{"compound": "TaVMoC2", "space_group": "R3m", "method": "PET-OMAD-S (machine-learned potential)", "C44 [GPa]": 85.74, "νH": 0.314, "longitudinal acoustic velocity (polycrystalline average) [km/s]": 6.234, "isotropic aggregate VS [km/s]": 3.244, "elastic-constant Debye temperature TD [K]": 482.4}
{"compound": "TaWCN", "space_group": "P3m1, trigonal", "method": "PET-OMAD-S (machine-learned potential)", "C44 [GPa]": 13.37, "νH": 0.456, "longitudinal acoustic velocity (polycrystalline average) [km/s]": 4.777, "isotropic aggregate VS [km/s]": 1.366, "elastic-constant Debye temperature TD [K]": 198.4}
{"compound": "Li₆O₂ClI", "space_group": "P4/mmm, tetragonal", "method": "MACE-MPA-0 (machine-learned potential)", "C44 [GPa]": 35.46}
{"compound": "Cu5S4Se", "space_group": "R3m", "method": "PET-MAD-S 1.6 (machine-learned potential)", "C44 [GPa]": 19.33}
{"compound": "AlBNAs", "space_group": "P-6m2, hexagonal", "method": "PET-OMAD-S+D3(BJ) (machine-learned potential)", "C44 [GPa]": 3.51, "νH": 0.306}
{"compound": "Ba2TaSnO6", "space_group": "P4/mmm", "method": "SevenNet-l3i5 (machine-learned potential)", "C44 [GPa]": 62.14, "νH": 0.259, "longitudinal acoustic velocity (polycrystalline average) [km/s]": 5.220, "isotropic aggregate VS [km/s]": 2.977, "elastic-constant Debye temperature TD [K]": 395.7}
{"compound": "ordered Ga₀.₇₅Al₀.₂₅Sb", "space_group": "P3m1, trigonal", "method": "GGA-PBE", "remark": "doubtful", "C44 [GPa]": 21.14, "νH": 0.269, "Vickers hardness (empirical model) [GPa]": 3.713, "longitudinal acoustic velocity (polycrystalline average) [km/s]": 3.953, "isotropic aggregate VS [km/s]": 2.221, "elastic-constant Debye temperature TD [K]": 236.5}
{"compound": "wurtzite indium antimonide", "system": "initially wurtzite", "method": "r²SCAN+SOC", "remark": "doubtful", "C44 [GPa]": 16.99, "νH": 0.290, "Vickers hardness (empirical model) [GPa]": 3.195, "longitudinal acoustic velocity (polycrystalline average) [km/s]": 3.581, "isotropic aggregate VS [km/s]": 1.948, "elastic-constant Debye temperature TD [K]": 197.4, "experimental value": "InSb (F-43m): Poisson's ratio 0.298 (isotropic average of measured elastic constants), longitudinal speed of sound 3.4 km/s, transverse speed of sound 1.91 km/s (293 K), Debye temperature 206 K (calorimetric, limit T to 0 K); InSb (zincblende, F-43m): hardness 230 kgf/mm²"}
{"compound": "ordered GeS₀.₅Se₀.₅", "space_group": "R-3m, rhombohedral", "method": "PET-OMat-S (machine-learned potential)", "C44 [GPa]": 50.76, "νH": 0.254, "longitudinal acoustic velocity (polycrystalline average) [km/s]": 4.548, "isotropic aggregate VS [km/s]": 2.613, "elastic-constant Debye temperature TD [K]": 311.1}
{"compound": "Ca₂FeO₂Cl₂", "space_group": "I4/mmm, tetragonal", "method": "MACE-MPA-0 (machine-learned potential)", "C44 [GPa]": 20.92, "νH": 0.338, "longitudinal acoustic velocity (polycrystalline average) [km/s]": 5.851, "isotropic aggregate VS [km/s]": 2.893, "elastic-constant Debye temperature TD [K]": 377.1}
{"compound": "Li₃Au₅", "space_group": "P3m1, trigonal", "method": "PET-OMat-S (machine-learned potential)", "C44 [GPa]": 12.66}
{"compound": "NbSn₃S₈", "space_group": "R-3m, rhombohedral", "method": "GGA-PBE", "C44 [GPa]": 19.92, "νH": 0.263, "longitudinal acoustic velocity (polycrystalline average) [km/s]": 3.916, "isotropic aggregate VS [km/s]": 2.220, "elastic-constant Debye temperature TD [K]": 254.1}
{"compound": "SnPbGe₂", "space_group": "P-4m2, tetragonal", "method": "PET-OMat-S (machine-learned potential)", "C44 [GPa]": 29.58, "νH": 0.268, "longitudinal acoustic velocity (polycrystalline average) [km/s]": 3.387, "isotropic aggregate VS [km/s]": 1.907, "elastic-constant Debye temperature TD [K]": 199.5}
{"compound": "rock-salt HfN", "space_group": "Fm-3m", "method": "AM05", "C44 [GPa]": 127.0, "νH": 0.253, "longitudinal acoustic velocity (polycrystalline average) [km/s]": 6.088, "isotropic aggregate VS [km/s]": 3.503, "elastic-constant Debye temperature TD [K]": 516.5, "experimental value": "C44 150 GPa (rock salt), Poisson's ratio 0.28 (sound velocity), Debye temperature 291 K (NaCl type, 298 K, diffraction, X-ray Debye-Waller factors)"}
{"compound": "InAl5P6", "space_group": "P3m1", "method": "PET-OMAD-S+D3(BJ) (machine-learned potential)", "C44 [GPa]": 34.49, "νH": 0.297, "Vickers hardness (empirical model) [GPa]": 5.976, "longitudinal acoustic velocity (polycrystalline average) [km/s]": 6.859, "isotropic aggregate VS [km/s]": 3.686, "elastic-constant Debye temperature TD [K]": 446.3}
{"compound": "FeAlO₃", "space_group": "R32, rhombohedral", "method": "MACE-MPA-0 (machine-learned potential)", "remark": "not the ground state", "C44 [GPa]": 82.21}
{"compound": "YScN₂", "space_group": "P4/mmm, tetragonal", "method": "GGA-PBEsol", "C44 [GPa]": 141.3}
{"compound": "AuSbTeSe", "space_group": "R3m, rhombohedral", "method": "PET-OMAD-S (machine-learned potential)", "C44 [GPa]": 29.17, "νH": 0.367, "longitudinal acoustic velocity (polycrystalline average) [km/s]": 3.445, "isotropic aggregate VS [km/s]": 1.579, "elastic-constant Debye temperature TD [K]": 183.1}
{"compound": "SrCaNb₂O₆", "space_group": "P4/mmm, tetragonal", "method": "MACE-MPA-0 (machine-learned potential)", "C44 [GPa]": 41.44, "νH": 0.333, "longitudinal acoustic velocity (polycrystalline average) [km/s]": 7.316, "isotropic aggregate VS [km/s]": 3.660, "elastic-constant Debye temperature TD [K]": 515.1}
{"compound": "ordered SnTe₀.₅S₀.₅", "space_group": "P4/mmm, tetragonal", "system": "same cell size and shape as Pb₂TeS", "method": "r²SCAN", "C44 [GPa]": 17.24, "νH": 0.206, "longitudinal acoustic velocity (polycrystalline average) [km/s]": 3.603, "isotropic aggregate VS [km/s]": 2.193, "elastic-constant Debye temperature TD [K]": 229.3}
{"compound": "ordered SnS₁.₇₅Se₀.₂₅", "space_group": "P3m1, trigonal", "method": "PET-MAD-S 1.6+D3(BJ) (machine-learned potential)", "C44 [GPa]": 10.45, "νH": 0.262}
{"compound": "fluorite-type nickel disilicide", "method": "GGA-PBEsol", "C44 [GPa]": 75.84, "νH": 0.352, "longitudinal acoustic velocity (polycrystalline average) [km/s]": 6.844, "isotropic aggregate VS [km/s]": 3.274, "elastic-constant Debye temperature TD [K]": 465.6}
{"compound": "Hf4ZrCN4", "space_group": "R3m", "method": "PET-MAD-S 1.6 (machine-learned potential)", "C44 [GPa]": 176.9, "νH": 0.235, "longitudinal acoustic velocity (polycrystalline average) [km/s]": 5.804, "isotropic aggregate VS [km/s]": 3.418, "elastic-constant Debye temperature TD [K]": 493.6}
{"compound": "zinc oxide", "space_group": "R-3m, rhombohedral", "system": "same cell size and shape as NiO", "method": "GGA-PBEsol", "C44 [GPa]": 109.4, "νH": 0.355, "longitudinal acoustic velocity (polycrystalline average) [km/s]": 7.465, "isotropic aggregate VS [km/s]": 3.539, "elastic-constant Debye temperature TD [K]": 575.4, "experimental value": "unstrained ZnO (P63mc): Poisson's ratio 0.348 (ceramic, 298 K, 1.8% porosity), transverse speed of sound 2.945 km/s (300 K), Debye temperature 415 K; unstrained ZnO (hexagonal, point group 6mm, P63mc): longitudinal speed of sound 6400 m/s (single crystal, extensional mode)"}
{"compound": "chromium", "space_group": "Im-3m, cubic", "method": "r²SCAN", "C44 [GPa]": 99.27, "νH": 0.300, "longitudinal acoustic velocity (polycrystalline average) [km/s]": 7.734, "isotropic aggregate VS [km/s]": 4.135, "elastic-constant Debye temperature TD [K]": 614.4, "experimental value": "C44 99 GPa (bcc, 298 K), Poisson's ratio 0.21 (isotropic), longitudinal speed of sound 6850 m/s (A2 (bcc), 323 K), transverse speed of sound 3980 m/s (A2 (bcc), 323 K), Debye temperature 630 K (bcc)"}
{"compound": "LaScIn₆", "space_group": "P4/mmm, tetragonal", "method": "SevenNet-l3i5 (machine-learned potential)", "C44 [GPa]": 14.91}
{"compound": "Pb₃Si₃N₈", "space_group": "R3, rhombohedral", "method": "PET-OMat-S (machine-learned potential)", "C44 [GPa]": 49.82, "νH": 0.340, "longitudinal acoustic velocity (polycrystalline average) [km/s]": 5.160, "isotropic aggregate VS [km/s]": 2.543, "elastic-constant Debye temperature TD [K]": 359.3}
{"compound": "CdHgSTe", "space_group": "P3m1", "method": "GGA-PBE", "remark": "doubtful", "C44 [GPa]": 11.42, "νH": 0.365, "longitudinal acoustic velocity (polycrystalline average) [km/s]": 3.003, "isotropic aggregate VS [km/s]": 1.385, "elastic-constant Debye temperature TD [K]": 147.3}
{"compound": "ScBi₂BO₆", "space_group": "R3, rhombohedral", "method": "PET-OMat-S (machine-learned potential)", "C44 [GPa]": 18.55, "νH": 0.309, "longitudinal acoustic velocity (polycrystalline average) [km/s]": 4.062, "isotropic aggregate VS [km/s]": 2.137, "elastic-constant Debye temperature TD [K]": 292.1}
{"compound": "Pb₃C₂Ge", "space_group": "P6₃mc, hexagonal", "method": "PET-OMat-S (machine-learned potential)", "C44 [GPa]": 19.89}
{"compound": "LiPd₂Sn", "space_group": "Fm-3m, cubic", "method": "r²SCAN", "C44 [GPa]": 59.09, "νH": 0.400}
{"compound": "SrHg", "space_group": "Pm-3m", "method": "PBE+D3", "C44 [GPa]": 20.28, "νH": 0.261, "longitudinal acoustic velocity (polycrystalline average) [km/s]": 2.650, "isotropic aggregate VS [km/s]": 1.506, "elastic-constant Debye temperature TD [K]": 158.8}